Computed values

MACE-MPA-0 (machine-learned potential) run on B2 MnNi, 1.5 GPa finished: V/N = 12.5 A^3/atom [measured: MnNi (Pm-3m) at ambient pressure: volume 13.23 Å³/atom (diffraction)]
GGA-PBE run on PbCo₂V (space group Fm3̄m, #225) finished: V/N = 14.4 A^3/atom